Computed values

When intermetallic WMo2 (space group Fmmm, no. 69) is calculated with PBE, the volume per atom is 15.9 Å3/atom.
When CdHgTe2 (space group P-4m2) is calculated with Stillinger-Weber (force field), the volume per atom is 33.8 Å3/atom.
We ran r²SCAN+D3(BJ) on ordered PtS0.5Se1.5 (space group Cm, no. 8) and found that its volume per atom is 20.4 Å3/atom.
When fcc nickel is calculated with RPBE, the volume per atom is 11.2 Å3/atom. Experimentally, it has a volume of 10.94 Å³/atom (293 K, diffraction).
When manganese rhenium antimonide (MnReSb8) (space group P1, no. 1) is calculated with MACE-MPA-0 (machine-learned potential), the volume per atom is 26.7 Å3/atom.
We ran rev-vdW-DF2 on α-germanium monosulfide and found that its volume per atom is 20.9 Å3/atom. When it is measured, the volume is 20.48 Å³/atom (diffraction).
When C54 titanium disilicide is calculated with PET-MAD-S 1.6 (machine-learned potential), the volume per atom is 13.9 Å3/atom. In experiments on it, the volume is 14.14 Å³/atom (diffraction).
When Cs2SnI6 (space group Fm-3m) is calculated with PBEsol+D3(BJ), the volume per atom is 38.5 Å3/atom. When it is measured, the volume is 43.67 Å³/atom (293 K, diffraction).
We ran PET-MAD-S 1.6 (machine-learned potential) on intermetallic Na2Ga3 (space group I4/mmm, no. 139) and found that its volume per atom is 23.0 Å3/atom.
We ran PET-OMAD-S (machine-learned potential) on ordered KNaSi0.75Ge0.25As2 (space group C2, no. 5) and found that its volume per atom is 27.0 Å3/atom.
When ordered CdSe0.5S0.5 (space group Cm, no. 8) is calculated with PBEsol, the volume per atom is 26.4 Å3/atom.
We ran SevenNet-0 (machine-learned potential) on ordered In0.5Al0.5N (space group Pmn2_1, no. 31) and found that its volume per atom is 13.1 Å3/atom.
We ran PBEsol on Sc2InN3 (space group Immm) and found that its volume per atom is 11.7 Å3/atom.
When gallium phosphate (space group I-4, no. 82) is calculated with SevenNet-l3i5 (machine-learned potential), the volume per atom is 15.6 Å3/atom. As measured, GaPO4 (P3121) has a volume of 12.74 Å³/atom (293 K, diffraction).
When intermetallic Ni3Fe (space group Pmmn, no. 59) is calculated with PBE, the volume per atom is 11.1 Å3/atom. In experiments on Ni3Fe (Pm-3m), the volume is 11.14 Å³/atom (diffraction).
We ran PET-OMat-S (machine-learned potential) on intermetallic IrCo2Ni (space group P2_1/m, no. 11) and found that its volume per atom is 11.9 Å3/atom.
When ZrGe2SiO8 (space group Pm, no. 6) is calculated with PBEsol, the volume per atom is 9.8 Å3/atom.
When cubic cadmium indium sulfide is calculated with r²SCAN, the volume per atom is 23.3 Å3/atom. When CdIn2S4 (Fd-3m) is measured, the volume is 22.48 Å³/atom (diffraction).
When indium aluminum oxide (InAlO3) (space group Cm, no. 8) is calculated with LDA, the volume per atom is 10.8 Å3/atom.
When Sc4O3Se2S (space group C2, no. 5) is calculated with SevenNet-l3i5 (machine-learned potential), the volume per atom is 17.0 Å3/atom.
When NbSbF (space group R3m) is calculated with PBE, the volume per atom is 21.0 Å3/atom.
When Rb4B4Se9S3 (space group P1) is calculated with PET-MAD-S 1.6+D3(BJ) (machine-learned potential), the volume per atom is 25.2 Å3/atom.
When rock salt titanium carbide is calculated with WC, the volume per atom is 9.9 Å3/atom. When it is measured, the volume is 10.13 Å³/atom (diffraction).
We ran PET-OMat-S (machine-learned potential) on In2AlSrLiP4 (space group P-42m, no. 111) and found that its volume per atom is 25.4 Å3/atom.